Computed values

Within PBE, zinc selenide (P6_3mc) is found to have a CBM effective mass of 0.09 m_0. In experiments on ZnSe (zincblende, F-43m), the electron mass is 0.14 m_e (300 K). Within LDA (VWN), WMo (Cmmm) is found to have a DOS near EF (about ±0.2 eV) of 0.547 states/eV per atom. Within PBEsol, CaSrTi2O6 (P4/mmm) is found to have a mean atomic volume of 11.6 Å³/atom. HfNbCN (R3m) was studied in LAK (remark: doubtful: it includes the strain energy of another functional's geometry), where its heat of formation equals -1.11 eV atom⁻¹. Na2TaNbO6 (R3) ((0001) in-plane biaxial strain of -2%) was studied in SevenNet-l3i5 (machine-learned potential), where its E_strain equals 9.180 meV/atom and its mean in-plane normal stress in the tension-positive convention equals -5.547 GPa. Within MACE-MPA-0 (machine-learned potential), Sr2ZrTiO6 (Amm2) (remark: without LO-TO splitting) is found to have a highest Γ-point phonon frequency of 770 cm⁻¹. Within rev-vdW-DF2, CdTeMoO6 (P-42_1m) ((001) in-plane biaxial strain of -1.2%) is found to have a directional harmonic mean hole mass ⟨1/mh*⟩⁻¹ of 1.808 m_0, an E_strain of 2.510 meV/atom and a mean in-plane normal stress in the tension-positive convention of -2.165 GPa. anatase-type tin dioxide was studied in rigid-ion Morse (force field), where its mean atomic volume equals 13.2 Å³/atom. In the lab, SnO2 (P42/mnm) shows a volume of 11.92 Å³/atom (diffraction). ScGe2NbO6 (Amm2) (-3% biaxial strain in the (001) plane, other dimensions held) was studied in PBE, where its E_strain equals 20.93 meV/atom and its mean in-plane normal stress in the tension-positive convention equals -8.165 GPa. Within PET-OMAD-S (machine-learned potential), SbNbTe4 (Imma) is found to have a heat of formation of -0.19 eV atom⁻¹. Within GFN1-xTB (tight binding), TlIn3N4 (P3m1) is found to have a bulk modulus K of 72 GPa. Co2Si (P-62m) (on the lattice of Pt2Si) was studied in PBEsol, where its DOS near EF (about ±0.2 eV) equals 1.324 states/eV per atom, its degree of spin polarisation around EF equals -79.48 % and its largest on-site spin moment equals 1.397 μ_B. Within LDA, HfMoN2 (P-3m1) ((0001) in-plane biaxial strain of +2%) is found to have a mean atomic volume of 10.8 Å³/atom. PbSnCl6 (R3) was studied in PET-OMat-S+D3(BJ) (machine-learned potential), where its G_VRH equals 5.13 GPa, its Hill-averaged Young's modulus equals 13.53 GPa, its single-crystal elastic constant C11 equals 23.97 GPa, its single-crystal elastic constant C12 equals 13.73 GPa, its single-crystal elastic constant C13 equals 6.10 GPa and its single-crystal elastic constant C33 equals 16.67 GPa. Within PBE+D3(BJ), AsSb3STe2Se3 (Cm) is found to have a heat of formation of -0.14 eV atom⁻¹. Y2Lu5GaN8 (P4/mmm) was studied in PET-OMat-S (machine-learned potential), where its mean atomic volume equals 13.4 Å³/atom.